{"formula": "CoCu", "sg": "P4/nmm, no. 129", "xc": "PBEsol", "DOS within ~0.2 eV of EF [states/eV per atom]": 0.895, "mean carrier speed at the Fermi energy [10⁵ m/s]": 3.333, "near-EF spin polarization [%]": -61.19, "largest single-site spin moment (m_max) [μ_B]": 1.479, "Drude plasma energy ħω_p averaged over directions [eV]": 6.322, "Drude plasma frequency for light polarized in the basal plane [eV]": 6.595}
{"formula": "SrHfSb₆", "sg": "Cm, no. 8", "case": "at a pressure of 1.5 GPa", "xc": "RPBE", "volume [Å3/atom]": 29.3}
{"formula": "4H-germanium carbide", "case": "starting from the P63mc structure", "xc": "GFN1-xTB (tight binding)", "theoretical minimum vertical band gap [eV]": 3.014}
{"formula": "MnZrO₃", "sg": "R3c, no. 161", "case": "(0001) biaxial strain, ε = -2%", "xc": "r2SCAN", "remark": "doubtful", "orientationally averaged effective hole mass (harmonic average) [m_0]": 5.716}
{"formula": "TiVGe₂", "sg": "Pmm2, no. 25", "case": "shear strain of +1.5% between the [001] and [010] directions", "xc": "PBE", "theoretical VBM–CBM gap [eV]": 0.00}
{"formula": "In4Al2As5Sb", "sg": "Cm", "case": "+2% biaxial strain in the (100) plane", "xc": "HSE06", "theoretical minimum vertical band gap [eV]": 0.694}
{"formula": "In₂TeS", "sg": "R-3m, no. 166", "xc": "PET-OMat-S (machine-learned potential)", "remark": "without LO-TO splitting", "maximum zone-center phonon frequency (no LO-TO splitting) [1/cm]": 118}
{"formula": "Ge₃C", "sg": "C2/m, no. 12", "xc": "r2SCAN", "shortest Ge–X distance (X in the first shell) [angstrom]": 2.032, "maximum first-shell bond length around germanium [angstrom]": 2.138}
{"formula": "TaNbN2", "sg": "P-6m2", "xc": "PET-OMAD-S (machine-learned potential)", "elastic tensor component C44 [GPa]": 201.5, "VRH Poisson's ratio": 0.253, "longitudinal sound speed in the polycrystalline material [km s⁻¹]": 6.743, "polycrystalline transverse sound velocity [km s⁻¹]": 3.876, "elastic Debye temperature θD [K]": 586.3}
{"formula": "titanium monosilicide (TiSi)", "sg": "Cmmm, no. 65", "case": "(001) biaxial strain, ε = +1.5%", "xc": "PET-OMAD-S (machine-learned potential)", "volume [Å3/atom]": 14.3}
{"formula": "wurtzite cadmium monoxide", "sg": "P6₃mc, no. 186", "case": "(11-20) biaxial strain, ε = -1%", "xc": "PBEsol", "strain energy [meV/atom]": 0.751, "average in-plane stress (tensile positive) [GPa]": -0.648}
{"formula": "Pb₃C₂Ge", "sg": "P3m1, no. 156", "xc": "r2SCAN", "DOS within ~0.2 eV of EF [states/eV per atom]": 0.207}
{"formula": "brannerite-type zinc metavanadate", "case": "at a pressure of 6 GPa", "experiment": "ZnV2O6 (C2) at ambient pressure: density = 4.38 g/cm³ (single crystal, X-ray density); ZnV2O6 (C2/m): a = 9.245, b = 3.528, c = 6.573 Å (powder XRD, on the paper's own axes)", "xc": "r2SCAN", "lattice parameter a [angstrom]": 9.125, "lattice constant b [angstrom]": 3.482, "lattice parameter c [angstrom]": 6.415, "density [g/cm3]": 4.676, "mean nearest-neighbor separation [angstrom]": 1.740, "shortest O–X distance (X in the first shell) [angstrom]": 1.669}
{"formula": "Sc₅In₂N₇", "sg": "R-3m, no. 166", "case": "(0001) biaxial strain, ε = +2.25%", "xc": "PBE", "lattice parameter a [angstrom]": 3.319, "lattice parameter c [angstrom]": 54.47, "density [g/cm3]": 5.296, "mean nearest-neighbor separation [angstrom]": 2.298, "shortest N–X distance (X in the first shell) [angstrom]": 2.277, "maximum first-shell bond length around nitrogen [angstrom]": 2.359}
{"formula": "InGaPAs", "sg": "P3m1, no. 156", "case": "at a pressure of 1 GPa", "xc": "PBEsol", "ΔV/V0 [%]": -1.467}
{"formula": "dipotassium sodium aluminum hexafluoride (K₂NaAlF₆)", "sg": "Fm-3m, no. 225", "case": "(111) biaxial strain, ε = +1.5%", "xc": "PBEsol", "electron effective mass [m_0]": 0.54}